DFT results

crystal, symmetry, system, theory, volume [A^3/atom], experimental value
Al2Ga3InN6, P3m1, -, GGA-PBEsol, 11.7, -
CoAs, P63/mmc, -, GGA-PBEsol, 13.2, CoAs (Cmcm): volume 13.43 Å³/atom (diffraction)
Sn2ZnCdO6, R3, -, GGA-PBE, 12.7, -
NbLaO4, P-4m2, -, SevenNet-l3i5 (machine-learned potential), 12.9, NbLaO4 (C2/c): volume 13.95 Å³/atom (diffraction)
TiSi2O6, C222, +1% equibiaxial strain in (001), GGA-PBEsol, 15.9, -
FeNi, P-6m2, -, GGA-PBEsol, 10.7, FeNi (P4/mmm): volume 11.49 Å³/atom (diffraction)
PbMgN2, R-3m, -, GGA-PBEsol, 12.4, -
beta-GeTe, -, -, revTPSS, 25.0, volume 26.81 Å³/atom (diffraction)
InAl3P2As2, Pm, -, GFN1-xTB (tight binding), 22.6, -
Al6LuYO12, P1, -, GGA-PBE, 11.2, -
PbGeCSi, R3m, -, GGA-PBEsol, 17.8, -
MoWO6, Amm2, +1% equibiaxial strain in (001), GGA-PBE, 14.6, -
LaOCl, P4/nmm, -, PET-MAD-S 1.6+D3(BJ) (machine-learned potential), 19.2, "volume 19.47 Å³/atom (293 K, diffraction)"
Hf2S3Se, P3m1, -, PET-OMAD-S+D3(BJ) (machine-learned potential), 20.8, -
SnSi3O8, C2/m, -, GGA-PBE, 9.1, -
Al5Ga3N8, P3m1, "P3m1 chemical order, 38% hetero-pairs", SevenNet-0 (machine-learned potential), 11.0, -